Simulation summary

| Crystal | Space group | Case | Theory | Mean atomic volume [Å3/atom] | lab value |
|---|---|---|---|---|---|
| zinc-blende GaP | F-43m | at 1.5 GPa | GFN1-xTB (tight binding) | 22.1 | GaP (F-43m) at ambient pressure: volume 20.24 Å³/atom (diffraction) |
| alpha-GeTe | R3m | -1% biaxial strain in the (0001) plane | PET-OMAD-S (machine-learned potential) | 25.9 | unstrained GeTe (Fm-3m): volume 27.27 Å³/atom (diffraction) |
| alpha-gallium oxide | R-3c | pressurized to 3 GPa | PBEsol | 9.6 | Ga2O3 (C2/m) at ambient pressure: volume 10.44 Å³/atom (273 K, diffraction) |
| delta′-NbN | P63/mmc | -2.4% biaxial strain in the (0001) plane | r2SCAN | 10.3 | unstrained NbN (P63/mmc): volume 10.55 Å³/atom (diffraction) |
| δ-Al3Ni2 | P-3m1 | +1% uniaxial strain along [0001] | EAM (force field) | 15.8 | - |
| trigonal Au-Ag-In compound AuAg<sub>2</sub>In | P3m1 | - | r2SCAN | 18.8 | - |
| orthorhombic osmium diselenide | Pnnm | - | PBEsol | 18.3 | OsSe2 (Pa-3): volume 17.52 Å³/atom (diffraction) |
| TaV<sub>2</sub> Laves phase | Fd-3m | ε<sub>biax</sub> = +3% in the (001) plane | LDA | 14.6 | unstrained TaV2 (Fd-3m): volume 15.29 Å³/atom (diffraction) |
| trigonal Cu1 S2 Sb1 | P3m1 | - | PBEsol | 20.0 | Cu1 S2 Sb1 (Pnma): volume 20.69 Å³/atom (diffraction) |
| LiF | Fm-3m | at 3 GPa | PBE+D3 | 7.8 | LiF (Fm-3m) at ambient pressure: volume 8.17 Å³/atom (diffraction) |
| rock-salt ZrN | Fm-3m | - | r2SCAN | 12.1 | volume 11.99 Å³/atom (diffraction) |
| trigonal ordered Ta<sub>0.5</sub>Nb<sub>0.5</sub>C | P-3m1 | - | PBEsol | 11.6 | - |